HSE06@PBE predicts that alpha-Li2O (under biaxial strain of +0.8% in the (111) plane) has a computed Eg of 6.63 eV. In the lab, unstrained Li2O (Fm-3m) shows a band gap of 8.0 eV.
GGA-PBEsol predicts that VMn [Pm-3m] (-2% biaxial strain in the (001) plane) has a total DOS at the Fermi energy of 0.310 states/eV per atom, an average Fermi velocity of 5.756 10⁵ m/s, an energy difference ΔE with respect to the unstrained lattice of 18.31 meV per atom and an avg. in-plane stress (+ = tension) of -12.83 GPa.
PET-MAD-S 1.6 (machine-learned potential) predicts that B2 RuAl [Pm-3m] (-0.75% biaxial strain in the (111) plane) has a frequency of the lowest Γ-point optical mode (negative values denote imaginary frequencies) of 316.8 cm^-1.
PET-OMat-S (machine-learned potential) predicts that Hg2SeTe [P3m1] has a single-crystal elastic constant C44 of 11.54 GPa, a Poisson's ratio (Hill) of 0.336, a polycrystalline P-wave velocity of 2.669 km s⁻¹, a shear sound speed (polycrystalline) of 1.327 km s⁻¹ and a Debye characteristic temperature from elastic data of 136.9 K.
LDA predicts that beta-NaFeO2-type MgSiN2 has a heat of formation of -1.50 eV/atom.
HSE06@PBE predicts that Pb5Cl2Br8 [P4/n] has a computed Eg of 3.40 eV.
GGA-PBE gives strontium lead tin oxide (SrPbSn2O6) [Amm2] a heat of formation of -1.76 eV/atom.
revTPSS gives calcium tin zinc oxide (CaSnZnO3) [P4mm] (remark: doubtful: the gap is so narrow that the bands may be crossed or inverted) a computed Eg of 0.14 eV.
PBEsol+U gives a sheet of NiV2O6 a total magnetic moment per atom of 0.22 μ_B/atom.
BLYP gives CoCuAl5 [Cm] (remark: doubtful: it includes the strain energy of another functional's geometry) a heat of formation of -0.21 eV/atom.
GGA-PBEsol gives Ga4TeSeS2 [Cm] a total-energy difference E − E(ordered Fmm2) of -5.695 meV per atom.
GGA-PBE gives indium copper oxide (InCu3O2) [Pmma] an isotropic shear modulus μ (Hill approximation) of 9.35 GPa and a Young's modulus E in the Hill approximation of 26.71 GPa.
GGA-PBE gives vanadium manganese boride (V8Mn15B6) [Fm-3m] a lattice parameter a of 10.69 angstrom.
GGA-PBE predicts that IrCo4 [I4/mmm] has a total magnetic moment per atom of 1.25 μ_B/atom.
GGA-PBEsol predicts that barium zirconium tin oxide (Ba4Zr3SnO12) [P4/mmm] has an isotropic shear modulus μ (Hill approximation) of 97.33 GPa, a Young's modulus E in the Hill approximation of 242.8 GPa, a single-crystal elastic constant C11 of 312.4 GPa, a single-crystal elastic constant C12 of 82.51 GPa and a single-crystal elastic constant C13 of 84.07 GPa.
GFN1-xTB (tight binding) predicts that niobium tungsten molybdenum selenide (NbW2MoSe8) [P3m1] (under biaxial strain of -3.6% in the (0001) plane) has an electronic density of states near the Fermi level (within about 0.4 eV) of 0.324 states/eV per atom, an energy difference ΔE with respect to the unstrained lattice of 26.39 meV per atom and an avg. in-plane stress (+ = tension) of -6.482 GPa.